Calculated properties

With LDA, we obtain for ZnSnO3 (R3c) ((0001) in-plane biaxial strain of +2%) (remark: doubtful) a mh* (harmonic average over directions) of 3.326 mₑ.

With PBEsol, we obtain for MnFe2Co2 (Imm2) (remark: doubtful) a density of states within about 0.2 eV of the Fermi energy of 1.590 states/eV per atom, a spin polarization around the Fermi energy of -0.44 % and a highest spin moment of any atom of 1.921 μ_B.

Calculations on LiFeO2 (R-3m) with HSE03 yield a highest spin moment of any atom of 0.915 μ_B. When LiFeO2 (tetragonal, I41/amd) is measured, the ordered moment is 4.5 μB (for Fe, 77 K).

With WC, we obtain for PdNi3GeSi3 (Pm) (+2% biaxial strain in the (100) plane, other dimensions held) a density of states within about 0.2 eV of the Fermi energy of 0.310 states/eV per atom.

Calculations on CdMgTe2 (P3m1) with PBE yield a calculated energy gap of 1.24 eV.

With LDA, we obtain for SnO (Fm-3m) (remark: doubtful: it includes the strain energy of another functional's geometry) a formation energy of -1.07 eV per atom. As measured, SnO (P4/nmm) has a formation enthalpy of -285.8 kJ/mol (298 K, Barin thermochemical tables).

Calculations on Fe2CoPtNi8 (Amm2) (-2.4% uniaxial strain along [001]) with PBEsol yield a first-shell Pt bond distance (max.) of 2.539 Å and an average transverse strain of 0.718 %.

Calculations on NaSnP (P63mc) with r2SCAN yield a formation energy of -0.39 eV per atom.

Calculations on ZrSnHf2Si4O16 (Immm) ((001) in-plane biaxial strain of -2.4%) with PET-MAD-S 1.6 (machine-learned potential) yield an atomic volume of 9.8 Å³ per atom.

Calculations on Sn3SiO8 (P2/m) (at 5 GPa) with r2SCAN yield a first-shell Si bond distance (max.) of 1.913 Å and a change in cell volume of -2.070 %.

With LDA, we obtain for paraelectric LiTaO3 (remark: doubtful) a lattice parameter c of 13.52 Å. In experiments on LiTaO3 (R-3c), a = 5.22, c = 13.763 Å (trigonal).

With PBE, we obtain for TiPt2NiSi4 (Pm) ([010] axis strained by +2.25%, remaining dimensions unchanged) a ⟨dNN⟩ of 2.439 Å, a shortest center-to-vertex distance in the Pt coordination polyhedron of 2.436 Å and a first-shell Pt bond distance (max.) of 3.020 Å.